{"compound": "CrTa4NbGe6", "space_group": "P2/m", "method": "DFT (LDA)", "electronic DOS in a window of about ±0.4 eV centered on the Fermi energy [states/eV per atom]": 0.675, "spin polarization near EF [%]": 9.80, "highest spin magnetic moment among all atomic sites [μ_B]": 2.683}
{"compound": "TiNi6Ge6", "space_group": "P6/mmm", "method": "DFT-HSE06", "electronic DOS in a window of about ±0.4 eV centered on the Fermi energy [states/eV per atom]": 0.173, "spin polarization near EF [%]": -11.44, "highest spin magnetic moment among all atomic sites [μ_B]": 0.794}
{"compound": "Ti3MoPd2", "space_group": "P-3m1", "system": "at 12 GPa", "method": "BEEF-vdW", "electronic DOS in a window of about ±0.4 eV centered on the Fermi energy [states/eV per atom]": 0.996}
{"compound": "InNbBr5", "space_group": "Imma", "method": "DFT-r2SCAN", "electronic DOS in a window of about ±0.4 eV centered on the Fermi energy [states/eV per atom]": 0.778}
{"compound": "TaNbS4", "space_group": "P-3m1", "system": "+1% biaxial strain in the (0001) plane", "method": "DFT (LDA)", "electronic DOS in a window of about ±0.4 eV centered on the Fermi energy [states/eV per atom]": 0.702}
{"compound": "La3Cr2N6", "space_group": "I4/mmm", "system": "spins alternating (110) planes", "method": "MS-PBEl", "electronic DOS in a window of about ±0.4 eV centered on the Fermi energy [states/eV per atom]": 0.511, "highest spin magnetic moment among all atomic sites [μ_B]": 1.269}
{"compound": "Ta2Re2S5Te3", "space_group": "P3m1", "method": "r2SCAN+D3(BJ)", "electronic DOS in a window of about ±0.4 eV centered on the Fermi energy [states/eV per atom]": 0.704}
{"compound": "V7Cr6", "space_group": "R-3m", "method": "DFT-r2SCAN", "electronic DOS in a window of about ±0.4 eV centered on the Fermi energy [states/eV per atom]": 0.925}
{"compound": "IrGe4", "space_group": "P3121", "system": "+2% uniaxial strain along [11-20], other dimensions held", "method": "r2SCAN+SOC", "electronic DOS in a window of about ±0.4 eV centered on the Fermi energy [states/eV per atom]": 0.205}
{"compound": "CsMnC3N3", "space_group": "Fm-3m", "system": "-2.25% uniaxial strain along [111], other dimensions held", "method": "DFT-PBEsol", "electronic DOS in a window of about ±0.4 eV centered on the Fermi energy [states/eV per atom]": 0.229, "spin polarization near EF [%]": -89.50, "highest spin magnetic moment among all atomic sites [μ_B]": 1.443, "E_strain [meV/atom]": 2.744, "σ_uniaxial (tensile > 0) [GPa]": -2.365}
{"compound": "Cd2SnGeAs4", "space_group": "Fmm2", "method": "DFT-r2SCAN", "electronic DOS in a window of about ±0.4 eV centered on the Fermi energy [states/eV per atom]": 0.128}
{"compound": "Mg2GdCu", "space_group": "I4/mmm", "system": "on the lattice of Mg2GdAg", "method": "LDA (VWN)", "electronic DOS in a window of about ±0.4 eV centered on the Fermi energy [states/eV per atom]": 1.320, "highest spin magnetic moment among all atomic sites [μ_B]": 7.058}
{"compound": "HfZrTi6N8", "space_group": "Fmmm", "system": "+3% shear strain between [100] and [010]", "method": "DFT-r2SCAN", "electronic DOS in a window of about ±0.4 eV centered on the Fermi energy [states/eV per atom]": 0.396, "E_strain [meV/atom]": 4.650, "shear stress component [GPa]": 4.915}
{"compound": "VSiC2", "space_group": "P3m1", "system": "+0.5% uniaxial strain along [11-20]", "method": "DFT-PBEsol", "electronic DOS in a window of about ±0.4 eV centered on the Fermi energy [states/eV per atom]": 0.380, "E_strain [meV/atom]": 0.274, "σ_uniaxial (tensile > 0) [GPa]": 1.545}
{"compound": "ZrMn6Ge6", "space_group": "P6/mmm", "system": "spins parallel", "method": "PBEsol+SOC", "electronic DOS in a window of about ±0.4 eV centered on the Fermi energy [states/eV per atom]": 0.590, "highest spin magnetic moment among all atomic sites [μ_B]": 2.010, "largest orbital moment magnitude on any atom [μ_B]": 0.024, "measured": "ZrMn6Ge6 (P6/mmm): ordered moment 2.06 μB (for Mn, 300 K, neutron powder diffraction)"}
{"compound": "Co4CuSe8", "space_group": "F-43m", "system": "+0.5% biaxial strain in the (111) plane", "method": "DFT (LDA)", "electronic DOS in a window of about ±0.4 eV centered on the Fermi energy [states/eV per atom]": 0.647}
{"compound": "MgCdY6Si4", "space_group": "P4/mmm", "method": "HSE12", "electronic DOS in a window of about ±0.4 eV centered on the Fermi energy [states/eV per atom]": 0.568}
{"compound": "Pd3TaTeSe7", "space_group": "Pm", "system": "-2.4% uniaxial strain along [001]", "method": "HSE06+D3(BJ)", "electronic DOS in a window of about ±0.4 eV centered on the Fermi energy [states/eV per atom]": 0.300, "E_strain [meV/atom]": 3.010, "σ_uniaxial (tensile > 0) [GPa]": -1.919}
{"compound": "Zr2TiV6Mn3", "space_group": "Immm", "system": "-0.5% uniaxial strain along [001]", "method": "BLYP", "electronic DOS in a window of about ±0.4 eV centered on the Fermi energy [states/eV per atom]": 1.062}
{"compound": "Mg3Y3Hg3TlIn2", "space_group": "Imm2", "system": "+0.75% shear strain between [010] and [001]", "method": "DFT-HSE06", "electronic DOS in a window of about ±0.4 eV centered on the Fermi energy [states/eV per atom]": 0.260}
{"compound": "LuFeSi", "space_group": "Pnma", "system": "on the lattice of ScFeSi", "method": "MS2", "electronic DOS in a window of about ±0.4 eV centered on the Fermi energy [states/eV per atom]": 0.872}
{"compound": "Sc3Hf2NbIr6", "space_group": "Cmmm", "method": "DFT-HSE06", "electronic DOS in a window of about ±0.4 eV centered on the Fermi energy [states/eV per atom]": 0.493}
{"compound": "ZrIr2SiGe", "space_group": "I4mm", "system": "-3% uniaxial strain along [001]", "method": "DFT-r2SCAN", "electronic DOS in a window of about ±0.4 eV centered on the Fermi energy [states/eV per atom]": 0.344, "E_strain [meV/atom]": 13.58, "σ_uniaxial (tensile > 0) [GPa]": -9.066}
{"compound": "CoRh2Te2Se2", "space_group": "Imma", "method": "EV93", "remark": "doubtful: the average over energy may be far from the value at the Fermi level itself, and can even change the other way", "electronic DOS in a window of about ±0.4 eV centered on the Fermi energy [states/eV per atom]": 0.633}